With PET-OMat-S (machine-learned potential), we obtain for Ga2Al4N5P (P3m1, #156) (under biaxial strain of +2.25% in the (11-20) plane) (remark: without LO-TO splitting) a highest-frequency Γ mode without LO–TO splitting of 760 cm^-1.
Measurements on unstrained ZrSi2 (Cmcm) find a band gap of 0 eV (metallic, no gap). Calculations on ZrSi2 (zirconium disilicide) (Cmcm, #63) ([100] axis strained uniaxially by +1.5%) with PBEsol yield a computed energy band gap of 0.00 eV.
Experimentally, Ba2ScTaO6 (Fm-3m) has a band gap of 4.66 eV (powder, diffuse reflectance). With RS-DDH, we obtain for double perovskite Ba2ScTaO6 (Fm-3m, #225) a computed energy band gap of 5.21 eV.
Calculations on BaCaZn (P4/mmm, #123) with r2SCAN yield an electron-phonon resistivity at 300 K of 32.4 μΩ cm.
Calculations on chalcopyrite cadmium silicon diphosphide ([110] axis strained uniaxially by +3.6%) with PBEsol yield an atomic volume of 21.2 Å³ per atom.
Calculations on PbSiS4 (I-4, #82) with PBEsol (remark: doubtful) yield a direction-averaged optical dielectric constant of 8.300 and a polarization-averaged long-wavelength refractive index of 2.881.
With DD-RSH-CAM, we obtain for MgZn5Se2Te4 (P3m1, #156) a computed energy band gap of 2.14 eV.
Calculations on TiNbRh4Al2 (Pmm2, #25) (at the lattice parameters of TiNbCo4Al2) with LAK (remark: doubtful: the average over energy may be far from the value at the Fermi level itself, and can even change the other way) yield a density of electronic states g(E) within roughly 0.2 eV on either side of the Fermi level of 0.563 states/eV per atom.